DFT results

A 2D sheet of PbSnO<sub>2</sub> (lead tin oxide) in P4mm (layer count 3) was studied in HSE06@PBE, where its calculated band gap E<sub>g</sub> equals 1.01 eV.

A (0001)-oriented surface of hexagonal Na<sub>3</sub>P (17.5-Å-thick slab) was studied in HSE06@PBE (remark: doubtful: the k-mesh, or the interpolation on it, may be too coarse), where its calculated band gap E<sub>g</sub> equals 1.10 eV.

Within HSE06@PBE, wurtzite AlN in P6<sub>3</sub>mc is found to have a calculated band gap E<sub>g</sub> of 5.54 eV. Measurements on it find a band gap of 6.2 eV (2H, direct).

The (010) surface of MgCdZn2S4 in Cm (9.8 Å film) was studied in PBEsol, where its calculated band gap E<sub>g</sub> equals 2.41 eV.

2H β-GaSe was studied in optB86b-vdW, where its calculated band gap E<sub>g</sub> equals 0.89 eV. Measurements on it find a band gap of 2.0 eV.

Within PBE, Hg<sub>2</sub>ZnTeS<sub>2</sub> in Imm2 is found to have a calculated band gap E<sub>g</sub> of 0.00 eV.

TiTa<sub>2</sub>Nb<sub>2</sub>N<sub>5</sub> (titanium tantalum niobium nitride) in C2/m was studied in PBE, where its calculated band gap E<sub>g</sub> equals 0.00 eV.

LaYC<sub>2</sub>I<sub>2</sub> in Cm was studied in PBE+D3(BJ), where its calculated band gap E<sub>g</sub> equals 0.00 eV.

A (010)-oriented surface of Co-Al compound CoAl<sub>6</sub> in Immm (9.4-Å-thick slab) was studied in PBE, where its calculated band gap E<sub>g</sub> equals 0.00 eV.

A (11-20)-oriented surface of Ta<sub>2</sub>CS in R-3m (4.9-Å-thick slab) was studied in PBEsol, where its calculated band gap E<sub>g</sub> equals 0.00 eV.

TaVO<sub>4</sub> (tantalum vanadium oxide) in Cmmm was studied in PBE, where its calculated band gap E<sub>g</sub> equals 0.00 eV.

Within HSE06, a (11-20)-oriented surface of CuInSSe in R3m (8.0-Å-thick slab) is found to have a calculated band gap E<sub>g</sub> of 1.22 eV. When bulk CuInSSe (I-42d) is measured, the band gap is 1.25 eV (powder, diffuse reflectance).